Computed values

Within PBEsol, CsLiMnTe₂ (I-4m2) (remark: not the ground state) is found to have a largest atomic spin magnetic moment of 4.339 μB. Ca₃ZnMnO₆ (R-3c) was studied in AM05 (remark: not the ground state), where its largest atomic spin magnetic moment equals 2.385 μB. In experiments on Ca3ZnMnO6 (R-3c), the ordered moment is 2.36 μB (for Mn, at 5 K, by neutron diffraction, on a powder). Within optB88-vdW, neutral V_Cd (site 5 of 5) in Cd₅Zn₂S₄Se₃ (R3m) (42 atoms per supercell) is found to have a largest atomic spin magnetic moment of 0.003 μB. YCuF6 (R-3) was studied in r²SCAN, where its largest atomic spin magnetic moment equals 1.266 μB. CdCo₂F₆ (10-10) (P-31m) (4.5 Å slab) was studied in PBEsol, where its largest atomic spin magnetic moment equals 2.440 μB. Within PBEsol, Sr₂MnZnO₂S₂ (Cm) is found to have a largest atomic spin magnetic moment of 3.559 μB. Within r²SCAN, Si_As in H₆AsNO₄ (I-42d) (on 1 of 4 sublattice sites) (remark: doubtful: the cell's symmetry or starting geometry may have kept it from a lower structure) is found to have a largest atomic spin magnetic moment of 0.193 μB. Within HSE06, a (110) surface slab of CrZn₄ (around 13 Å thick, {210} surface in the parent cubic setting, substitutional Cu on the outermost Zn sites) (remark: doubtful: the result may have an error that comes from the set-up or the analysis) is found to have a largest atomic spin magnetic moment of 3.900 μB.